DFT results

Task: estimate the r²SCAN+rVV10 result for Ca₅Au₄ in No. 14.
Answer: volume 25.7 Å³ per atom
Experiment gives Ca5Au4 (P21/c) a volume of 26.10 Å³/atom (diffraction).

Q: What does r²SCAN give for the SrZnGa (0001) surface in No. 194?
A: The surface energy is 0.79 J/m².

Task: estimate the HSE06 result for Ho₃FeO₆ in No. 148 (remark: 4f levels left out).
Answer: calculated least direct gap 3.93 eV and calculated band gap with spin-orbit coupling 3.92 eV

Task: estimate the r²SCAN+U result for BaCu₂O₂ in No. 141.
Answer: volume 16.4 Å³ per atom
Measurements on it find a volume of 16.48 Å³/atom (diffraction).